First-principles data

orthorhombic TaSrO2N (Pmc2_1, no. 26) by DFT (r2SCAN) => d_NN(Ta–N) 1.89 Å, d_NN(Ta–O) 2.01 Å, d_NN(Sr–O) 2.63 Å
SrTcF6 (R-3m) by r2SCAN shifted to the HSE06 gap => refractive index for 589 nm light polarised normal to the c axis 1.61, n_c(589 nm) 1.65
ZrSe2IBr (P-1) by r2SCAN+rVV10 shifted to the HSE06 gap => calculated absorption threshold measured from the band-gap energy 0.14 eV, direct-transition absorption onset at α = 10 × 10⁴ cm⁻¹ 3.01 eV, α_dir(589 nm) 1.6 per μm, theoretical maximum power conversion efficiency of a 0.5 μm thick solar cell from direct absorption 19.6 %
rhombohedral sodium copper selenide NaCu6Se4 (R-3m, no. 166) by DFT (r2SCAN) => ε_2 at 3 eV excluding the intraband (Drude) term 3.7, ε_2 at 5 eV excluding the intraband (Drude) term 6.7
rhombohedral cesium silver indium chloride CsAg2InCl6 (R3, no. 146) by r2SCAN+rVV10 => cell volume per atom 26.7 Å^3/atom
Ba2AuZn3Ge4 (P-4m2) by DFT (r2SCAN) => G 34.6 GPa, tensile modulus 87.6 GPa, Poisson's ratio 0.27, ρ_calc 7.26 g/cm3, inverse volume compressibility 62.9 GPa, universal anisotropy 0.22
hexagonal La6PdSn2 intermetallic (P-62m, no. 189) by DFT (r2SCAN) (remark: metallic, and in good metals electrons carry most of the heat) => Pugh's ductility index (B/G) 2.35, speed of longitudinal sound waves 3.27 km s⁻¹, transverse sound velocity 1.71 km s⁻¹, Debye sound velocity v_D 1.91 km s⁻¹, T_D 178 K, lower limit of lattice thermal conductivity 0.37 W m⁻¹ K⁻¹
triclinic AgPSe4 (P-1, no. 2) by r2SCAN+rVV10 shifted to the HSE06 gap => calculated absorption threshold measured from the band-gap energy 0.11 eV, direct-transition absorption onset at α = 10 × 10⁴ cm⁻¹ 1.27 eV, α_dir(589 nm) 35 per μm, theoretical maximum power conversion efficiency of a 0.5 μm thick solar cell from direct absorption 29.0 %
Sr3In2N4 (C2/c) by DFT (r2SCAN) => number of 5s electrons per indium atom in filled states 0.9, mean energy of the filled indium 5s states measured from the valence band edge -5.76 eV, number of 5p electrons per indium atom in filled states 1.3, mean energy of the filled indium 5p states measured from the valence band edge -3.44 eV, number of 2p electrons per nitrogen atom in filled states 4.5, mean energy of the filled nitrogen 2p states measured from the valence band edge -1.49 eV
monoclinic C12H8CoN10 (C2/m, no. 12) by r2SCAN+rVV10 => band gap pressure coefficient -55.9 meV/GPa, calculated bandgap volume deformation potential α_V 1.01 eV, inverse volume compressibility 18.1 GPa
monoclinic calcium gallium rhodium oxide Ca2GaRhO6 (P2_1/c, no. 14) by DFT (r2SCAN) => incompressibility 177 GPa
hexagonal tin niobium sulfide SnNbS2 (P-6m2, no. 187) by DFT (r2SCAN) => ε_2 at 3 eV excluding the intraband (Drude) term 17, ε_2 at 5 eV excluding the intraband (Drude) term 15
Pr3Mn2Sb3O14 (R-3m) by r2SCAN+U (remark: 4f levels left out; 4f moments left out) => band gap pressure coefficient 5.4 meV/GPa, calculated bandgap volume deformation potential α_V -0.90 eV, calculated rate of change of the minimum vertical gap with the natural logarithm of volume -0.90 eV, logarithmic derivative of the magnetic moment with respect to volume 0.03, inverse volume compressibility 168 GPa
monoclinic C5H11CuNO7S (P2_1, no. 4) by r2SCAN+rVV10 => average Bader charge of N -1.09 e, average Bader charge of H 0.43 e, average Bader charge of Cu 1.24 e, average Bader charge of C 0.78 e, average Bader charge of O -1.26 e, average Bader charge of S 0.03 e
monoclinic PdCuGa intermetallic (C2/m, no. 12) by DFT (r2SCAN) => E_f -0.35 eV atom⁻¹
orthorhombic sodium copper magnesium fluoride NaCuMg2F8 (Cmmm, no. 65) by hybrid DFT (HSE06) => calculated bandgap energy 3.38 eV
orthorhombic praseodymium titanium oxide Pr2TiO5 (Pnma, no. 62) by hybrid DFT (HSE06) (remark: 4f levels left out) => calculated lowest direct bandgap 5.27 eV
rhombohedral Be2SiO4 (R-3, no. 148) by DFT (r2SCAN) => Pugh's ductility index (B/G) 1.83, speed of longitudinal sound waves 10.5 km s⁻¹, transverse sound velocity 5.92 km s⁻¹, Debye sound velocity v_D 6.58 km s⁻¹, T_D 950 K, lower limit of lattice thermal conductivity 2.9 W m⁻¹ K⁻¹ [lab value: longitudinal speed of sound = 10.79 km/s (isotropic average of measured elastic constants), transverse speed of sound = 5.74 km/s (isotropic average of measured elastic constants), mean speed of sound = 6.473 km/s (measured elastic constants), Debye temperature = 933 K (single crystal, from elastic constants, mean sound speed from measured single-crystal elastic constants)]
monoclinic yttrium scandium molybdenum carbide YScMo2C3 (Cm, no. 8) by DFT (r2SCAN) => elastic constant C46 9.1 GPa
Mn2BiTe (P-6m2) by DFT (r2SCAN) => average interband dielectric loss factor ε″ over the 800–2500 nm band 10
monoclinic rubidium sodium plutonium selenide Rb2Na2PuSe4 (C2/m, no. 12) by r2SCAN+rVV10 => magnetization M 0.00 Bohr magnetons per atom
orthorhombic Zr3Pt intermetallic (Cmcm, no. 63) by DFT (r2SCAN) => unscreened Drude plasma energy 2.78 eV, smallest eigenvalue of the unscreened plasma frequency tensor 2.38 eV, lowest plasmon frequency 14.51 eV, LSPR quality factor −ε′/ε″ (λ = 633 nm) 0.13, α_s (opaque sample) 38 %, VLT (10 nm film) 18 %
rhombohedral yttrium scandium arsenide Y5Sc3As8 (R-3m, no. 166) by DFT (r2SCAN) => E_f -1.71 eV atom⁻¹
monoclinic tantalum nickel phosphide Ta2NiP (P2_1/m, no. 11) by DFT (r2SCAN) => average Bader charge of Ta 1.18 e, average Bader charge of Ni -0.97 e, average Bader charge of P -1.40 e
tetragonal Ce2Pt2Pb intermetallic (P4/mbm, no. 127) by DFT (r2SCAN) => cell volume per atom 24.1 Å^3/atom
La2CuIn7 (P4mm) by DFT (r2SCAN) => unscreened Drude plasma energy 3.32 eV, smallest eigenvalue of the unscreened plasma frequency tensor 2.18 eV, lowest plasmon frequency 11.59 eV, LSPR quality factor −ε′/ε″ (λ = 633 nm) 0.18, α_s (opaque sample) 35 %, VLT (10 nm film) 17 %
Ba6AuSe2I3 (C2/m) by r2SCAN+rVV10 => d_NN(Ba–Au) 3.23 Å, d_NN(Ba–Se) 3.27 Å, d_NN(Ba–I) 3.59 Å
orthorhombic NbRu6Al5 intermetallic (Cmmm, no. 65) by DFT (r2SCAN) => elastic constant C44 128 GPa, elastic constant C55 121 GPa, elastic constant C66 107 GPa
hexagonal GdZnGa intermetallic (P6_3/mmc, no. 194) by DFT (r2SCAN) => absorption cross section per particle volume (C_abs/V) for a small sphere immersed in water, 400 to 700 nm 17 μm²/μm³, absorption cross section per particle volume (C_abs/V) for a small sphere immersed in water, 700 to 1350 nm 5.6 μm²/μm³
Ba8AuZn2 (C2/m) by DFT (r2SCAN) => density of states at the Fermi energy 1.02 per eV per atom
tetragonal Sr2Rh4PtSn3 intermetallic (P-4m2, no. 115) by DFT (r2SCAN) => cell volume per atom 21.4 Å^3/atom
monoclinic barium cobalt oxide Ba3CoO4 (C2/c, no. 15) by r2SCAN+U => electron effective mass at 24° from [101] 4.4 m_e, m_e* along b 4.8 m_e, electron effective mass at 7° from [10−1] 14 m_e